Calculated properties

We ran optB88-vdW on Ag₂HgGeS₂Te₂ [C2, #5] and found that its volume is 28.3 Å³ per atom.
When ordered In₁.₅Al₀.₅PN [Cmm2, #35] is calculated with GGA-PBEsol, the volume is 18.5 Å³ per atom.
We ran r²SCAN+D3(BJ) on In2Al4Sb3As3 [P3m1] and found that its volume is 27.4 Å³ per atom.
We ran GGA-PBEsol on Rb₂Mg₂AsBi [P4mm, #99] and found that its volume is 31.6 Å³ per atom.
When zinc-blende BeSe [F-43m] is calculated with PET-OMAD-S (machine-learned potential), the volume is 16.9 Å³ per atom.
When Heusler MnPd₂Ge [Fm3̄m, #225] is calculated with HSE, the volume is 15.0 Å³ per atom.
We ran GFN1-xTB (tight binding) on ZrSnPt3Se10 [P3m1] (remark: doubtful: it relaxed to a cell whose proportions differ from the given one's by over 8%) and found that its volume is 20.0 Å³ per atom.
We ran r²SCAN+D3(BJ) on RbMg₄P₂As [P4/mmm, #123] and found that its volume is 24.3 Å³ per atom.
We ran HISS on YZr₂Al₆ [P6/mmm, #191] and found that its volume is 18.6 Å³ per atom.
We ran LDA on 2H-NbS₂ [P6₃/mmc, #194] and found that its volume is 17.6 Å³ per atom.
We ran GFN1-xTB (tight binding) on In₆NP₄As [R3, #146] (biaxially strained by +2% in the (0001) plane) and found that its volume is 25.6 Å³ per atom.
We ran HSE on SrLa₂O₂F₄ [I4/mmm, #139] and found that its volume is 14.9 Å³ per atom.
We ran PET-OMat-S (machine-learned potential) on RhAl3S6 [R-3] (+0.8% uniaxial strain along [0001]) and found that its volume is 17.9 Å³ per atom.
When Mn3FeB4 [Pm] is calculated with BEEF-vdW, the volume is 8.3 Å³ per atom.
When Ti3CuAl2 [P3m1] is calculated with GGA-PBEsol, the volume is 15.6 Å³ per atom.
When PdAgZn₂ [Fm3̄m, #225] is calculated with revTPSS, the volume is 14.2 Å³ per atom.
We ran rSCAN on NaLi2LaBi2 [P-3m1] and found that its volume is 26.2 Å³ per atom.
When Pd2CuIn [P4/mmm] is calculated with GGA-PBEsol, the volume is 14.9 Å³ per atom.
When In₂Ga₂PNAs₂ [Pm, #6] is calculated with PET-OMat-S (machine-learned potential), the volume is 22.2 Å³ per atom.
When Ag₂TeBr₄I₂ [I4/m, #87] is calculated with HSE, the volume is 37.1 Å³ per atom.
We ran MS-B86bl on NbS [P6̄m2, #187] and found that its volume is 15.5 Å³ per atom. In the lab, it shows a volume of 15.55 Å³/atom (diffraction).
When CuNiO₂ [C2/m, #12] (biaxially strained by -1% in the (001) plane) is calculated with r²SCAN+rVV10 (remark: doubtful), the volume is 9.3 Å³ per atom.
We ran HSE06+D3 on LaBrI₂ [Cmcm, #63] (biaxially strained by -3% in the (010) plane) and found that its volume is 36.6 Å³ per atom.
When hexagonal Li3P [P63/mmc] (at 12 GPa) is calculated with MACE-MPA-0 (machine-learned potential), the volume is 12.0 Å³ per atom. Measurements on Li3P (P63/mmc) at ambient pressure find a volume of 14.63 Å³/atom (167 K, diffraction).